Simulation summary

When the second intermediate in the aqueous cleavage of the Ge-Ge bond of Ge(GeH3)(OH)2-GeH3 (a cluster model of germanium) by F⁻ with NH4⁺ (3 further explicit waters, etchant at 1 mol/L, its parts already together, associative path; at this point: with the bond broken and a new group on the center) is calculated with B3LYP-D4/C-PCM, the Ge–Ge(leaving group) distance is 4.197 angstrom, the germanium–fluorine distance in the new bond is 1.798 angstrom and the entering group–reaction centre–leaving group bond angle is 125 °.
We ran r²SCAN-D4//ωB97X-D3(BJ) on the gas-phase dissociative electron attachment e⁻ + n-C5H12 → nPr + C2H5⁻ (parent molecule: pentane) (remark: not checked against measurements) and found that its thermodynamic energy threshold E_thr at 0 K is 3.74 eV.
When N on the O site adjacent to Mg on the Si site in quartz (SiO2) in P3_221 (charge -1, spin 1, about C1 symmetry, nucleus: N with 1 Si at 1.76 Å and 1 Mg at 2.12 Å, part of the defect and with the most spin) is calculated with DD-PBE0 on HSE06 geometries, the ¹⁴N isotropic hyperfine coupling constant is 20.1 MHz, the nitrogen-14 anisotropic hyperfine parameter (A∥ − a)/2 is -22.2 MHz, the ¹⁴N NQCC is -5.64 MHz and the Voronoi spin population of the atom is 1.852 electrons.
We ran HSE06 on r²SCAN geometries on a Ga atom (bonded to 4 O; 3.21 Å from the defect) at interstitial H (charge -1; as a hydroxyl; nearest metals Ga at 2.4 Å, In at 2.7 Å, Ga at 2.7 Å, In at 2.9 Å and Ga at 3.2 Å) in amorphous InGaZnO4 (cooled at 3 K/ps) (remark: such values missed their lab check; a learned potential made the glass; it may ionize in a larger cell; metals trap two of the electrons, and in HSE06 such forms are almost never as stable as charge +1) and found that its ⁷¹Ga C_Q is 12.3 MHz.
In the lab, AlTa2C (P63/mmc) shows a = 3.075, c = 13.83 Å. When AlTa2C MAX phase is calculated with DFT (r2SCAN), the lattice parameter a is 3.0756 angstrom and the c-axis length is 13.9304 angstrom.
When Mo on the B site in cubic BP (defects of charge -1 at 1 × 10²⁰ cm⁻³, no scattering by free electrons or holes) is calculated with HSE06 (partly with r²SCAN force constants) + T-matrix and Boltzmann transport (remark: the same calculation in r2SCAN missed its lab check on dopants that give free carriers; from a small supercell, whose images affect the defect strongly), the mean defect scattering rate of 1.5 THz phonons is 0.43 ns⁻¹, the mean defect scattering rate of 2 THz phonons is 1.7 ns⁻¹, the mean defect scattering rate of 3 THz phonons is 26 ns⁻¹, the mean defect scattering rate of 4 THz phonons is 650 ns⁻¹, the mean defect scattering rate of 6 THz phonons is 87 ns⁻¹ and the mean defect scattering rate of 8 THz phonons is 160 ns⁻¹.
When the gas-phase protolysis MoO2I2 + HCOOH → MoO2(HCOO)I + HI is calculated with ωB97M-V//ωB97X-D3(BJ), the Eckart tunneling correction factor for the highest transition state at 100 °C is 1, the Eckart tunneling correction factor for the highest transition state at 200 °C is 1, the Eckart tunneling correction factor for the highest transition state at 300 °C is 1 and the Eckart tunneling correction factor for the highest transition state at 400 °C is 1.
When a surface N atom (bonded to 5 Ti, and to Ru of the adsorbate; 0.1 Å below the adsorbate-free surface's top heavy atom) beside the adsorbed product of the step RuO4 → RuO3* + O* on bare, unpassivated (100) TiN (adsorbed at a surface density of 0.86 × 10¹⁴ per cm²) is calculated with r²SCAN ΔSCF on r²SCAN+rVV10 geometries (remark: its lab check passed, but had no case like this; may be in another magnetic state; the product may have lower forms), the N 1s core-level binding energy relative to E_F (calibrated against one experimental peak) is 396.92 eV, the N 1s chemical shift referenced to the substrate's own N 1s line is -0.30 eV, the N 1s initial-state shift vs. the substrate line is 0.16 eV and the screening component of the substrate-referenced nitrogen 1s binding-energy shift is -0.46 eV.